Computed values

Calculations on LuVNO [P4/mmm] with mTASK yield a largest local spin magnetic moment μ_spin of 2.653 μ_B.
Calculations on Ba3Cu2P4 (barium copper phosphide) [C2/m, monoclinic] with PET-OMat-S (machine-learned potential) yield a lowest optical phonon frequency at Γ (imaginary shown as negative) of 74.11 cm-1.
With B1WC, we obtain for cubic inverse perovskite Ca3GeO a calculated energy band gap of 0.64 eV. Measurements on Ca3GeO (Imma) find an optical gap of 0.8 eV (from a Tauc plot for a direct gap, at room temperature, by diffuse reflectance, on a pressed powder).
With DFT (r2SCAN), we obtain for LaCsSe2 [R-3m] an average volume per atom of 36.5 Å³ per atom.
Calculations on Co2Cu5Ni5 [C2/m] (+0.75% biaxial strain in the (001) plane) with DFT (r2SCAN) yield an average volume per atom of 11.0 Å³ per atom.
With WC, we obtain for intermetallic Ta4Ti5 [I4/mmm, tetragonal] a calculated energy band gap of 0.00 eV.
With r2SCAN+D3(BJ), we obtain for C4H10N2S4 [P21/c] (at 2 GPa) an average volume per atom of 11.0 Å³ per atom.
With DFT (r2SCAN), we obtain for CuGeF4 [C2/c, monoclinic] a largest local spin magnetic moment μ_spin of 0.760 μ_B.
Calculations on Pb3ZnSSe3 [Cm, monoclinic] with MACE-MPA-0 (machine-learned potential) yield a Hill shear modulus of 11.61 GPa, a Young's modulus (Voigt–Reuss–Hill average) of 29.49 GPa, an isotropic Poisson ratio (VRH) of 0.270, a longitudinal sound velocity v_l (polycrystalline) of 2.324 km s⁻¹, a transverse elastic wave velocity in the polycrystal of 1.304 km s⁻¹ and a Debye characteristic temperature from elastic data of 140.5 K.
With HSE12s+SOC, we obtain for Lu3O (lutetium oxide) [P63/mcm, hexagonal] an average volume per atom of 22.2 Å³ per atom.
With mBEEF, we obtain for beta-Li3PO4 [Pmn21] (-3% uniaxial strain along [100]) (remark: doubtful: the cell isn't fully relaxed) a calculated energy band gap of 7.41 eV. Measurements on unstrained Li3PO4 (Pnma) find an optical gap of 8.37 eV (single crystal, 78 K, optical absorption edge at K = 100 cm-1).
With PBEsol+D3(BJ), we obtain for AuCuBi2O2S2 [P-4m2, tetragonal] a calculated energy band gap of 0.16 eV.
Calculations on Fe5Ge2 (iron germanide) [Ibam, orthorhombic] (-2% biaxial strain in the (001) plane) with hybrid DFT (HSE06) yield a calculated energy band gap of 0.00 eV.
With mTASK, we obtain for Zn3GeO [Pm-3m] a DOS within ~0.2 eV of E_F of 0.207 states/eV per atom.
With HSE06+D3, we obtain for C6H10N2O4 [Ibam] a calculated energy band gap of 2.41 eV.
With BEEF-vdW, we obtain for intermetallic FeCoGa [I4mm, tetragonal] a calculated energy band gap of 0.00 eV.